{"formula": "double perovskite Sr2AlTaO6", "sg": "Fm-3m", "case": "at 5 GPa", "xc": "GGA-PBEsol", "volume [Å³/atom]": 11.5}
{"formula": "Hg4SSe2Te", "sg": "R3m", "xc": "Stillinger-Weber (force field)", "lowest optical phonon frequency at Γ (imaginary shown as negative) [cm^-1]": 30.22}
{"formula": "bismuth ferrite", "sg": "R-3c", "xc": "vdW-DF-cx", "calculated electronic band gap [eV]": 0.00}
{"formula": "TiNiAl2", "sg": "Cmcm", "xc": "BEEF-vdW", "remark": "doubtful: the average over energy may be far from the value at the Fermi level itself, and can even change the other way", "electronic DOS in a window of about ±0.2 eV centered on the Fermi energy [states/eV per atom]": 0.626}
{"formula": "Sc2ZnSi2", "sg": "P4/mbm", "xc": "MACE-MPA-0 (machine-learned potential)", "heat of formation [eV per atom]": -0.65}
{"formula": "As4SeS3Cl4", "sg": "Cm", "xc": "rSCAN", "reciprocal of the direction-averaged inverse hole effective mass [m0]": 1.745}
{"formula": "K4CdP2", "sg": "R-3m", "xc": "DD-RSH-CAM", "calculated minimum direct band gap [eV]": 2.118}
{"formula": "body-centered cubic molybdenum", "case": "+0.8% biaxial strain in the (110) plane", "xc": "r²SCAN", "volume [Å³/atom]": 15.8, "lab value": "unstrained Mo (Im-3m): volume = 15.58 Å³/atom (diffraction)"}
{"formula": "strontium metasilicate", "sg": "P212121", "xc": "SevenNet-0+D3(BJ) (machine-learned potential)", "polycrystalline shear modulus in the Voigt-Reuss-Hill approximation [GPa]": 32.64, "modulus of elasticity (Hill average) [GPa]": 82.22, "Poisson's ratio (Voigt–Reuss–Hill average)": 0.259, "aggregate compressional wave velocity V_P [km/s]": 5.143, "polycrystalline shear wave velocity [km/s]": 2.931, "elastic Debye temperature θ_D [K]": 399.5}
{"formula": "Ga4NPSbAs", "sg": "I-4", "xc": "mBJ", "remark": "doubtful", "electron effective mass [m0]": 0.12}
{"formula": "MgHg2Zn3Te6", "sg": "P3m1", "xc": "PET-OMAD-S+D3(BJ) (machine-learned potential)", "volume [Å³/atom]": 29.9}
{"formula": "MgCd2SeSTe", "sg": "Cm", "case": "+3% biaxial strain in the (001) plane", "xc": "vdW-DF2", "volume [Å³/atom]": 32.3}
{"formula": "Al5Si", "sg": "Cmmm", "xc": "HSE06", "remark": "doubtful: it includes the strain energy of another functional's geometry", "heat of formation [eV per atom]": 0.10}
{"formula": "TiRhPtIn", "sg": "I-4m2", "xc": "PET-OMat-S (machine-learned potential)", "volume [Å³/atom]": 16.2}
{"formula": "TlGa3Al2N6", "sg": "P3m1", "xc": "SevenNet-0 (machine-learned potential)", "remark": "without LO-TO splitting", "highest Γ-point phonon frequency [cm^-1]": 725}
{"formula": "CoAlSi", "sg": "P21/m", "case": "at 9 GPa", "xc": "HSE06", "lowest optical phonon frequency at Γ (imaginary shown as negative) [cm^-1]": 189.5}